[HSE06] Pb3Se2Te (P-3m1, #164): calculated band gap = 0.98 eV
[GGA-PBEsol] AgCuS (P4/nmm), at 8 GPa: calculated band gap = 0.00 eV [experiment: AgCuS (room-temperature orthorhombic (beta), Cmc21) at ambient pressure: band gap = 0.9 eV (optical diffuse reflectance)]
[GFN1-xTB (tight binding)] WSeS (P-6m2, #187), -2.4% (0001) biaxial strain: calculated band gap = 0.96 eV [experiment: WSeS (P3m1): optical gap = 1.9 eV (film, 1 layer, 0 K, photoluminescence)]
[r²SCAN] K2NiF6 (Fm-3m, #225): calculated band gap = 2.40 eV
[HSE06@PBE] zinc-blende InP (F-43m), +2% biaxial strain in the (001) plane, other dimensions held: calculated band gap = 0.74 eV [experiment: unstrained InP (cubic (-43m), F-43m): band gap = 1.35 eV]
[GGA-PBE] ordered Cd0.25Zn0.75S0.625Se0.375 (P3m1, #156): calculated band gap = 0.90 eV
[PW91] Pb2HfTiO6 (P4mm), at 10 GPa: calculated band gap = 1.74 eV
[GGA-PBEsol] anatase HfO2: calculated band gap = 4.31 eV [experiment: HfO2 (phase not stated): band gap = 5.65 eV (indirect)]
[GW (G₀W₀@PBE)] MoN2 (P63/mmc, #194): calculated band gap = 1.53 eV
[rev-vdW-DF2] ordered TaWSe3.5Te0.5 (P1, #1), +0.8% strain applied along the [001] axis: calculated band gap = 0.00 eV
[mBJ] chalcopyrite AgGaSe2 (I-42d, #122): calculated band gap = 1.52 eV [experiment: band gap = 1.8 eV]
[GGA-PBEsol] PtPd2 (Cmcm): calculated band gap = 0.00 eV
[optB88-vdW] ordered Hf0.75Ti0.25S2 (P2/m, #10), +0.75% (001) biaxial strain: calculated band gap = 0.38 eV
[HSE06] BaSrFeH6 (F-43m): calculated band gap = 3.11 eV
[GGA-PBEsol] Ag2InSb (Pmma, #51): calculated band gap = 0.00 eV
[GGA-PBE] Cs2PdC2 (P-3m1, #164): calculated band gap = 1.65 eV
[GGA-PBEsol] RhTe2 (Pnnm, #58), uniaxially strained by +1% along [010], zero transverse strain: calculated band gap = 0.00 eV [experiment: unstrained RhTe2 (phase not stated): band gap = 0 eV (a metal, no gap)]
[GGA-PBE] La2ScGaO6 (P4/mmm, #123): calculated band gap = 3.00 eV
[HSE06@PBE] α-Ga2O3, -1.5% (0001) biaxial strain: calculated band gap = 4.64 eV [experiment: unstrained Ga2O3 (α, corundum, R-3c): band gap = 5.1 eV]
[GFN1-xTB (tight binding)] NbW2MoSe8 (Pmm2, #25), uniaxially strained by -3.6% along [001], zero transverse strain: calculated band gap = 0.00 eV
[r²SCAN] In2Ga2Al3As7 (I-4m2, #119): calculated band gap = 1.24 eV
[HSE06@PBE] As2S3 (P-1, #2), -2.25% strain applied along the [100] axis: calculated band gap = 2.49 eV [experiment: unstrained As2S3 (amorphous): optical gap = 2.32 eV (Tauc plot)]
[GGA-PBE] LaIn2 (Imma, #74): calculated band gap = 0.00 eV
[LAK] Sc5In2GaN8 (Cm), -0.75% uniaxial strain along [100]: calculated band gap = 1.72 eV
[GW (G₀W₀@PBEsol)] ordered Mg0.5Zn0.5SnO3 (R3, #146), in the unit cell of MgZnGe2O6: calculated band gap = 5.09 eV
[GW (G₀W₀@PBE)] ordered In0.5Al0.5P (P3m1, #156), +2% (11-20) biaxial strain: calculated band gap = 1.87 eV [experiment: In0.5Al0.5P (alloy, F-43m): smallest direct gap = 2.61 eV (film, 6e+17 carriers per cm³, p-type cladding layer in laser structure, photoreflectance)]
[LDA] Na2MnGeS4 (I-42m), -2.4% biaxial strain in the (110) plane: calculated band gap = 1.29 eV
[GGA-PBEsol] Ti2PdPtSi4 (Pm, #6): calculated band gap = 0.00 eV
[HSE06@PBE] cubic CsO4Cl (F-43m, #216), +2.4% (111) biaxial strain: calculated band gap = 7.14 eV
[GGA-PBEsol] Sb2Se2Te, two-dimensional structure, in-plane ε_xx = ε_yy = -1.5%: calculated band gap = 0.78 eV
[HSE06@PBE] Sn3PO4F3 (R3), -1% biaxial strain in the (0001) plane: calculated band gap = 4.84 eV [experiment: unstrained Sn3PO4F3 (R3): band gap = 4.31 eV (powder, 295 K, diffuse reflectance)]
[GW (G₀W₀@PBE)] CuPt-ordered GaAlAs2 (R3m): calculated band gap = 1.47 eV